[TASK] BaSn2Te3 (No. 164), -1.2% strain applied along the [0001] axis: theoretical direct gap Eg,dir = 1.184 eV
[HSE06@PBE] Hg2SO4 (No. 13), ε_biax = +1.2% in the (001) plane: theoretical direct gap Eg,dir = 3.979 eV
[DD-RSH-CAM] Na2SiMoN4 (No. 82), using the Na2GeMoN4 cell parameters: theoretical direct gap Eg,dir = 4.362 eV
[HLE17] Mo2O2ICl7 (No. 1), pressure: 2 GPa: theoretical direct gap Eg,dir = 0.535 eV
[HSE06] RbMnSb (No. 129): theoretical direct gap Eg,dir = 1.657 eV, maximum spin magnetic moment on a single atom = 4.344 μ_B [observed: ordered moment 4.22 μB (powder, for Mn, 9.9 K, neutron diffraction)]
[r2SCAN] Mn6Te5S (R3), +1.6% uniaxial strain along [11-20]: theoretical direct gap Eg,dir = 1.094 eV
[evGW0@PBEsol] Ba2Hf2ZrO8 (No. 12): theoretical direct gap Eg,dir = 6.108 eV
[HSE06] Pb4Zn2Se5Te (No. 156), using the Cd4Zn2Se5Te cell parameters: theoretical direct gap Eg,dir = 1.002 eV
[SCAN] AlGaS3 (No. 25): theoretical direct gap Eg,dir = 2.191 eV
[HSE06] Ga3Al3P4N2 (P3m1): theoretical direct gap Eg,dir = 0.632 eV
[LAK] CsYbSe2 (No. 194) (remark: 4f levels left out): theoretical direct gap Eg,dir = 3.040 eV
[SCAN0] Ba2AgSbO6 (No. 87), -2.4% strain applied along the [001] axis: theoretical direct gap Eg,dir = 3.038 eV
[r2SCAN] MgTlO6I (P312) (remark: doubtful: two programs disagree under PBEsol): theoretical direct gap Eg,dir = 1.254 eV
[B1WC] LiZn2GaS4 (No. 121), ε_biax = -2.4% in the (100) plane: theoretical direct gap Eg,dir = 3.588 eV
[HSE06] Li2MgTiS4 (I-4): theoretical direct gap Eg,dir = 3.786 eV
[N12-SX] NaHg2GaS4 (No. 121), using the AgHg2GaS4 cell parameters: theoretical direct gap Eg,dir = 1.991 eV
[EV93] LiLuNiSi (No. 216): theoretical direct gap Eg,dir = 0.989 eV
[HSE06+D3(BJ)] InAsS (No. 12): theoretical direct gap Eg,dir = 2.040 eV, hole effective mass (harmonic mean over directions) = 0.834 m_e
[HSE06] chalcopyrite AgAlSe2 (No. 122), +1.6% strain applied along the [110] axis: theoretical direct gap Eg,dir = 2.339 eV, median energy of optical excitations = 6.592 eV, total energy per atom referenced to zero strain = 1.020 meV/atom, stress along the uniaxial loading direction (positive for tension) = 0.839 GPa [observed: unstrained AgAlSe2 (chalcopyrite, I-42d): band gap 2.55 eV]
[DD-RSH-CAM] ordered K1.75Na0.25O (No. 44): theoretical direct gap Eg,dir = 3.286 eV
[HSE06] SrNiSO6 (No. 149), ε_biax = -0.5% in the (0001) plane: theoretical direct gap Eg,dir = 3.142 eV, total energy per atom referenced to zero strain = 0.626 meV/atom, half-trace of the in-plane stress tensor (compression negative) = -1.838 GPa
[GW (G0W0@r²SCAN)] BiAs3Se6 (P21/m), -1.5% biaxial strain in the (001) plane: theoretical direct gap Eg,dir = 1.249 eV
[HSE06] Pb4SO3 (No. 215), using the Ba4SO3 cell parameters: theoretical direct gap Eg,dir = 1.054 eV
[WC] RuAsP (No. 10): theoretical direct gap Eg,dir = 0.816 eV